DFT results

1. Ti$_{3}$W$_{3}$Zr$_{2}$Si$_{8}$ (Pmm2), uniaxial strain ∥ [001]: +0.5%: DFT (PBE) unit-cell parameter a 3.131 Å, unit-cell parameter b 8.061 Å, lattice parameter c 10.04 Å, density ρ 7.221 g cm⁻³, mean NN distance 2.624 Å, minimum distance from Si to its nearest neighbors 2.595 Å
2. Al$_{2}$Ga$_{2}$PAs$_{3}$ (R3m): PET-MAD-S 1.6 (machine-learned potential) average volume per atom 22 Å³ per atom
3. Ni$_{2}$YNaF$_{8}$ (I422): PBE+U magnetic moment per atom 0.3 Bohr magnetons per atom
4. GeSi$_{2}$C$_{2}$Sn (Imm2), +0.75% (010) biaxial strain: DFT (PBEsol) density of electronic states g(E) within roughly 0.2 eV on either side of the Fermi level 0.252 states/eV per atom, strain energy E$_{s}$ 1.279 meV/atom, mean in-plane normal stress in the tension-positive convention 1.930 GPa
5. PtMn$_{3}$ (Pm$\bar{3}$m): LAK (remark: not the ground state) density of electronic states g(E) within roughly 0.2 eV on either side of the Fermi level 0.697 states/eV per atom, Fermi velocity averaged over the Fermi surface 3.349 10⁵ m/s, spin polarization near the Fermi level -68.25 %, maximum local spin moment 4.051 μB; vs lab value: ordered moment = 3 μB (cubic, for Mn, 77 K)
6. Ge$_{2}$SSe (Pmc2$_{1}$): GW (G0W0 from PBEsol) calculated bandgap 1.4 eV; vs lab value: Ge2SSe (alloy, Pnma): band gap = 1.38 eV (polarised absorption and photoreflectance)
7. Cr$_{3}$Ho$_{3}$GeSi$_{5}$ (Imm2): DFT (PBE) unit-cell parameter a 8.180 Å, unit-cell parameter b 18.50 Å, lattice parameter c 5.322 Å
8. CrSO$_{6}$ (I4/mmm), at 7.5 GPa: DFT (PBE) (remark: doubtful) density of electronic states g(E) within roughly 0.4 eV on either side of the Fermi level 0.511 states/eV per atom
9. YZnNi4 (Cmmm): DFT (PBEsol) enthalpy of formation -0.4 eV atom⁻¹
10. CoPtAgAl (F-43m): revPBE average volume per atom 15 Å³ per atom
11. C4 Dy2 Fe1 (Ibam): DFT (PBE) unit-cell parameter a 7.461 Å, unit-cell parameter b 9.637 Å, lattice parameter c 5.034 Å
12. Ga$_{4}$TeSe$_{2}$S (P3m1): PBE+D3(BJ) enthalpy of formation -0.5 eV atom⁻¹
13. ScYO3 (R-3c): hybrid DFT (HSE06) calculated bandgap 5.0 eV; vs lab value: ScYO3 (phase not stated): band gap = 5.8 eV (film, co-sputtered on Ge)
14. Mn$_{3}$NiAg$_{2}$O$_{8}$ (P6$_{3}$mc): PBE+U maximum local spin moment 3.380 μB
15. BiMnSbTe$_{4}$, 2D sheet: HSEsol magnetic moment per atom 0.7 Bohr magnetons per atom
16. AlInAsSb (Pmm2): GW (G0W0 from PBE) calculated E$_{g}$^dir 0.616 eV
17. NbTaAsP (Cm), uniaxial strain ∥ [010]: +1.5%: DFT (PBEsol) average volume per atom 16 Å³ per atom
18. Cr$_{4}$Lu$_{2}$Si$_{3}$P$_{2}$ (Ibam): DFT (PBE) magnetic moment per atom 0.0 Bohr magnetons per atom
19. ZnSnO3 (C2/m): DFT (LDA) (remark: doubtful: it includes the strain energy of another functional's geometry) enthalpy of formation -1.7 eV atom⁻¹
20. Nb$_{2}$TaP$_{3}$ (Fdd2): LAK (remark: doubtful: it includes the strain energy of another functional's geometry) enthalpy of formation -1.0 eV atom⁻¹
21. beta-magnesium hydride (Pa$\bar{3}$): hybrid DFT (HSE06) calculated E$_{g}$^dir 4.339 eV
22. ZnSn$_{2}$CuO$_{4}$ (P4mm), at 4 GPa: r2SCAN+rVV10 relative volume change -6.846 %
23. Al$_{5}$GaN$_{6}$ (P31m), ε$_{biax}$ = +2% in the (11$\bar{2}$0) plane, all other strains zero: HSE06@PBE calculated E$_{g}$^dir 4.607 eV
24. Pb6C5Ge (P3m1): DFT (LDA) density of electronic states g(E) within roughly 0.4 eV on either side of the Fermi level 0.165 states/eV per atom
25. Ni$_{3}$La (R$\bar{3}$m), +1% (0001) biaxial strain: DFT (PBE) (remark: doubtful) density of electronic states g(E) within roughly 0.4 eV on either side of the Fermi level 0.843 states/eV per atom
26. Al$_{4}$NAs$_{3}$ (Amm2): DFT (PBEsol) average volume per atom 19 Å³ per atom
27. HfZrO4 (Pc): DFT (LDA) calculated bandgap 3.9 eV
28. Fe2CoCu (P2/m): DFT (PBEsol) magnetic moment per atom 1.7 Bohr magnetons per atom
29. FeCoC2O6 (R-3), -1.6% biaxial strain in the (0001) plane: SevenNet-l3i5 (machine-learned potential) average volume per atom 10 Å³ per atom
30. Ni$_{2}$YSi$_{2}$ (I4/mmm), +2.25% (001) biaxial strain: DFT (PBE) density of electronic states g(E) within roughly 0.2 eV on either side of the Fermi level 0.566 states/eV per atom
31. TiTa2Nb3N6 (Cm), +2.25% shear strain between [001] and [010]: WC density of electronic states g(E) within roughly 0.4 eV on either side of the Fermi level 0.354 states/eV per atom
32. MoSSe (P$\bar{6}$m2), ε$_{biax}$ = +2% in the (0001) plane, all other strains zero: PBE+D3(BJ) strain energy E$_{s}$ 10.81 meV/atom, mean in-plane normal stress in the tension-positive convention 4.716 GPa